First-principles data

zincblende AlP (F$\bar{4}$3m) | SevenNet-0 (machine-learned potential) | empirically predicted hardness H$_{V}$ 4.633 GPa | longitudinal sound speed in the polycrystalline material 7.415 km/s | transverse sound velocity v$_{t}$ of the polycrystalline aggregate 3.645 km/s | θ$_{D}$^el 442.8 K; vs lab value: Knoop hardness = 500 kgf/mm² (zincblende, 300 K), Debye temperature = 687 K (300 K)
GaAs (gallium arsenide) | PET-OMat-S+D3(BJ) (machine-learned potential) | empirically predicted hardness H$_{V}$ 5.926 GPa | longitudinal sound speed in the polycrystalline material 4.765 km/s | transverse sound velocity v$_{t}$ of the polycrystalline aggregate 2.740 km/s | θ$_{D}$^el 318.7 K; vs lab value: Knoop hardness = 750 kgf/mm² (50 g load), longitudinal speed of sound = 5.24 km/s, transverse speed of sound = 3.35 km/s (300 K), Debye temperature = 345 K (calorimetric, low-temperature T^3 limit of the heat capacity)